First-principles data

Task: estimate the r2SCAN+rVV10 result for Fe3PtN in Pm-3m.
Answer: maximum on-site magnetic moment 2.64 Bohr magnetons, saturation magnetic polarisation Js 1.80 T, magnitude of the spin polarization at the Fermi level 71 % and energy advantage of parallel spin alignment over the best alternative arrangement 99 meV per magnetic atom
As measured, it has a saturation moment per atom of 1.55 μB.

Task: estimate the r²SCAN result for ReCoOsIr5 intermetallic in P4/nmm.
Answer: average volume per atom 14 Å³ per atom

Q: What does GGA-PBE give for the neodymium iron osmium boride Nd2FeOs3B4 in C2 (without spin polarization)?
A: The crystallographic density Dx is 10.84 g cm⁻³ and the Fermi-level density of states is 0.49 per eV per atom.

Task: estimate the GGA-PBE result for EuAuIn2 intermetallic in Cmcm.
Answer: enthalpy of formation -0.6 eV atom⁻¹

Q: What does GGA-PBE give for the tantalum osmium boride TaOsB in P-62m?
A: The average volume per atom is 13 Å³ per atom.

Q: What does GGA-PBE give for Fe2NiAl intermetallic in P4_2/mmc?
A: The average volume per atom is 12 Å³ per atom.

Task: estimate the r2SCAN+rVV10 result for BaGa2SnSe6 in P1.
Answer: average volume per atom 28 Å³ per atom

Q: What does r2SCAN+U give for the lanthanum nickel aluminum oxide La2NiAlO6 in P2_1/c?
A: The enthalpy of formation is -3.1 eV atom⁻¹.

Q: What does PBEsol, quasi-harmonic to first order give for In2Ti3TeO12 in C2?
A: The direction-averaged linear CTE at room temperature from PBEsol is 6.5 ×10⁻⁶ K⁻¹, the linear thermal expansivity α averaged from 300 K to 1000 K using the PBEsol functional is 7.9 ×10⁻⁶ K⁻¹ and the mode-averaged Grüneisen parameter at room temperature calculated with the PBEsol functional is 1.12.

Task: estimate the optB86b-vdW result for Li(NH3)Cl in P2_1.
Answer: computed minimum vertical gap of the isolated monolayer minus its band gap 0.00 eV, single-layer E_vac − E_VBM (E_vac − EF for a metal) 5.72 eV, vacuum-level shift from one side of a freestanding layer to the other 0.00 eV, computed bulk-to-monolayer band-gap widening -0.79 eV and total magnetic moment per area of an isolated single layer 0 μB per nm²

Q: What does GGA-PBE give for IrPtBe2 intermetallic in Fm-3m?
A: The crystallographic density Dx is 15.07 g cm⁻³, the decomposition energy (negative if stable) is -55 meV/atom, the crystal binding energy relative to isolated atoms is 5.78 eV atom⁻¹ and the Fermi-level density of states is 0.19 per eV per atom.

Task: estimate the r2SCAN+rVV10 result for Cs2MnSe2 in Ibam.
Answer: crystallographic density Dx 4.47 g cm⁻³, decomposition energy (negative if stable) -35 meV/atom and crystal binding energy relative to isolated atoms 3.40 eV atom⁻¹

Q: What does r²SCAN give for NaScP2Se6 in P-31c?
A: The crystallographic density Dx is 3.77 g cm⁻³, the decomposition energy (negative if stable) is -59 meV/atom and the crystal binding energy relative to isolated atoms is 3.55 eV atom⁻¹.

Q: What does r2SCAN+U give for the iron chromium oxide Fe2Cr3O8 in P4_332 (remark: the magnetic order is undecided)?
A: The maximum on-site magnetic moment is 3.74 Bohr magnetons, the saturation magnetic polarisation Js is 0.17 T, the magnitude of the spin polarization at the Fermi level is 100 % and the energy advantage of parallel spin alignment over the best alternative arrangement is -119 meV per magnetic atom.

Q: What does r2SCAN+U give for ZnVSiO4 in Cmcm?
A: The crystallographic density Dx is 4.63 g cm⁻³.

Task: estimate the r²SCAN result for the thallium uranium oxide TlUO3 in Fd-3m.
Answer: magnetic moment 0.0 Bohr magnetons per atom

Q: What does r²SCAN give for the hafnium molybdenum boride HfMoB4 in P6/mmm?
A: The crystallographic density Dx is 9.49 g cm⁻³, the decomposition energy (negative if stable) is 102 meV/atom, the crystal binding energy relative to isolated atoms is 6.78 eV atom⁻¹ and the Fermi-level density of states is 0.35 per eV per atom.

Q: What does r2SCAN+rVV10 give for SrAu2GeSe4 in I222?
A: The shear modulus of elasticity is 9.9 GPa and the Young modulus is 26.9 GPa.

Task: estimate the r²SCAN result for YAuCd intermetallic in P-62m.
Answer: magnetic moment 0.0 Bohr magnetons per atom

Task: estimate the GGA-PBE result for VPt8 intermetallic in I4/mmm.
Answer: shear modulus of elasticity 86 GPa and Young modulus 231 GPa

Task: estimate the RPBE result for the lead lutetium niobium oxide Pb2LuNbO6 in R3 (compare: mixture).
Answer: GGA-RPBE atomic volume 15.31 Å³ per atom and ΔEf (RPBE) -2.137 eV atom⁻¹

Q: What does GGA-PBE give for HoAl3 in P63/mmc?
A: The average volume per atom is 19 Å³ per atom.
As measured, HoAl3 (R-3m) has a volume of 18.98 Å³/atom (diffraction).

Q: What does HSE give for BaV(PO4)2 in C2/m?
A: The computed minimum direct band gap is 3.16 eV.

Task: estimate the PBEsol+DMFT at 600 K, paramagnetic result for cubic NiO (double counting: following, kelvin: 600).
Answer: computed paramagnetic-phase band gap from dynamical mean-field theory 4.3 eV, DMFT long-time local moment along one axis in the paramagnetic state, maximum over sites 1.9 Bohr magnetons and largest equal-time local moment ⟨m_z²⟩^(1/2) from dynamical mean-field theory (DMFT) 1.91 Bohr magnetons
As measured, NiO (Fm-3m) has a band gap of 3.6 eV.

Q: What does r²SCAN give for LiInS2 in Pna21?
A: The electron effective mass in the lightest direction is 0.32 m₀, the electron effective mass in the heaviest direction is 0.41 m₀, the m*_DOS,e is 0.34 m₀, the energy of the next band above the CBM at the same k-point, relative to the CBM is 0.86 eV, the smallest vertical gap to the next band up among states near the conduction band edge is 0.76 eV and the mh* along the lightest direction is 1.36 m₀.

Task: estimate the r²SCAN result for the barium copper oxide Ba4CuO5 in Immm.
Answer: maximum on-site magnetic moment 0.42 Bohr magnetons, saturation magnetic polarisation Js 0.00 T and energy advantage of parallel spin alignment over the best alternative arrangement -54 meV per magnetic atom

Task: estimate the r²SCAN result for Tl4(OCN)Cl3 in Cm.
Answer: magnetic moment 0.0 Bohr magnetons per atom

Task: estimate the r²SCAN result for CsCl-type TaRu (without spin polarization).
Answer: average volume per atom 16 Å³ per atom
Experimentally, TaRu (Pm-3m) has a volume of 16.19 Å³/atom (diffraction).

Q: What does GGA-PBE give for Na2MnB2O5 in Aea2?
A: The enthalpy of formation is -2.0 eV atom⁻¹.

Q: What does r²SCAN give for the barium manganese iron oxide Ba3Mn2Fe2O8 in P1?
A: The energy advantage of parallel spin alignment over the best alternative arrangement is -296 meV per magnetic atom.

Task: estimate the HSE result for Sr2LuO2(BO3) in Pm.
Answer: magnetic moment 0.0 Bohr magnetons per atom

Task: estimate the r2SCAN+rVV10 result for the nickel tantalum telluride Ni2TaTe3 in P2_1/m.
Answer: average volume per atom 23 Å³ per atom